Calculated properties

Task: estimate the r2SCAN+rVV10 result for LiMgPO4 [Pnma, No. 62].
Answer: lattice parameter a 10.078 angstrom, b lattice parameter 5.867 angstrom and length of lattice vector c 4.664 angstrom
Experiment gives it a = 10.147, b = 5.909, c = 4.692 Å (diffraction, on the paper's own axes).

Q: What does LAK give for CoGa2O4 [Imma, No. 74]?
A: The theoretical minimum direct energy gap is 0.71 eV.

Q: What does revTPSS give for AuI [P42/ncm, No. 138]?
A: The theoretical band gap is 1.4 eV.

Task: estimate the G0W0@HSE06 result for Ba3ThSe7 [Imm2, No. 44] (on the r2SCAN+rVV10 structure).
Answer: theoretical band gap 2.5 eV

Task: estimate the vdW-DF-cx result for Si.
Answer: longitudinal wave velocity vl 8.71 km/s, shear wave velocity 5.18 km/s and Debye temp. 624 K
In experiments on it, the longitudinal speed of sound is 9 km/s (anisotropic), the transverse speed of sound is 5.4 km/s and the Debye temperature is 640 K (bulk value).

Task: estimate the revPBE+D3 result for Fe2MnGa [Fm-3m, No. 225].
Answer: cell volume per atom 11 Å³/atom

Q: What does r²SCAN give for CsCeCdSe3 [Cmcm, No. 63]?
A: The atomisation energy per atom is 3.85 eV atom⁻¹.

Task: estimate the r²SCAN result for CrCl2 [Pnnm, No. 58].
Answer: atomisation energy per atom 3.43 eV atom⁻¹
When CrCl2 (Pnnm) is measured, the cohesive energy is 3.58 eV per atom (heats of formation).